Calculated properties

RbZnAs [No. 194]; optB88-vdW; formation energy from the elements: -0.5 eV atom⁻¹
inverse Heusler Mn2CoSi; DFT-PBEsol; formation energy from the elements: -0.4 eV atom⁻¹
MnFeNi4Si2 [No. 123]; vdW-DF-cx (remark: doubtful: it includes the strain energy of another functional's geometry); formation energy from the elements: -0.4 eV atom⁻¹
HfZrCdC [No. 38], superlattice with 1/1 periodicity; SOGGA (remark: doubtful: it includes the strain energy of another functional's geometry); formation energy from the elements: -0.6 eV atom⁻¹
ZrTiTe2 [P-6m2], 4 + 4 superlattice; PET-MAD-S 1.6 (machine-learned potential); formation energy from the elements: -0.9 eV atom⁻¹
TlAlPSb [Pmm2]; DFT-r2SCAN; formation energy from the elements: -0.1 eV atom⁻¹
IrRhGe2 [No. 26], superlattice with 1/1 periodicity; AM05 (remark: doubtful: it includes the strain energy of another functional's geometry); formation energy from the elements: -0.5 eV atom⁻¹
Ir2Co3 [No. 139]; PET-OMat-S (machine-learned potential); formation energy from the elements: 0.1 eV atom⁻¹
A15 Mo3Al [No. 223]; LAK (remark: doubtful: it includes the strain energy of another functional's geometry); formation energy from the elements: -0.2 eV atom⁻¹
ordered Hf2In0.5Ga0.5C [No. 166], superlattice with 1/1 periodicity; r2SCAN+SOC (remark: doubtful: it includes the strain energy of another functional's geometry); formation energy from the elements: -0.8 eV atom⁻¹
Al3BiTe2 [No. 139]; PET-OMAD-S (machine-learned potential); formation energy from the elements: -0.1 eV atom⁻¹
PdZnO2 [No. 166]; DFT-PBEsol; formation energy from the elements: -0.8 eV atom⁻¹
PdSn4 [No. 68]; PET-MAD-S 1.6 (machine-learned potential); formation energy from the elements: -0.1 eV atom⁻¹ [observed: formation enthalpy -135 kJ/mol, or -0.2798 eV/atom]
NiPdB [No. 127], superlattice with 1/1 periodicity; DFT-r2SCAN; formation energy from the elements: -0.1 eV atom⁻¹
CaRhSi [No. 129]; DFT-r2SCAN; formation energy from the elements: -0.9 eV atom⁻¹
CaAuBi [No. 186]; DFT-PBEsol; formation energy from the elements: -0.7 eV atom⁻¹